Calculated properties

wurtzite gallium mononitride(101̄0) slab (P6₃mc), 5.6 Å film by revPBE → computed electronic band gap 1.97 eV [lab value: bulk GaN (wurtzite, P63mc): band gap 3.4 eV (at Γ)]
trigonal HgCdSeTe (P3m1) by HSEsol → computed electronic band gap 0.00 eV
monoclinic CdZnMg₄O₆ (C2/m) by DFT-PBE → computed electronic band gap 2.17 eV
wurtzite InAs (P63mc) by HSE03 → computed electronic band gap 0.35 eV [lab value: InAs (wurtzite, P63mc): band gap 0.48 eV (nanostructure, 10 K, polarized photocurrent spectroscopy)]
orthorhombic ordered Mg₀.₂₅Zn₀.₇₅O(100) slab (Imm2), 3.5 Å film by DFT-PBEsol → computed electronic band gap 1.67 eV [lab value: Mg0.25Zn0.75O (alloy, P63mc): band gap 3.83 eV (film, optical absorption)]
monoclinic rubidium dihydrogen orthophosphate (P2₁/m) by DFT-PBE → computed electronic band gap 5.00 eV
zinc-blende AlP (F-43m), (110) surface, 3.9 Å film by DFT-r2SCAN → computed electronic band gap 2.60 eV [lab value: bulk AlP (F-43m): band gap 2.45 eV (300 K, indirect absorption edge)]
tetragonal ordered Sn₀.₅Si₀.₅O₂ (I4₁/amd) by HSE06@PBE → computed electronic band gap 4.14 eV
Hf2Zr2C3N (R-3m), (11-20) surface, 8.2 Å film by r²SCAN+rVV10 → computed electronic band gap 0.00 eV
monoclinic OsSbSe(001) slab (P2₁/c), 8.9 Å film by DFT-PBEsol → computed electronic band gap 0.00 eV
hexagonal cesium calcium tribromide(101̄0) slab (P6₃/mmc), 13.4 Å film by PBE0@PBE → computed electronic band gap 6.58 eV
trigonal MnV₂(0001) slab (P3̄m1), 5.2 Å film by DFT-PBE (remark: doubtful) → computed electronic band gap 0.00 eV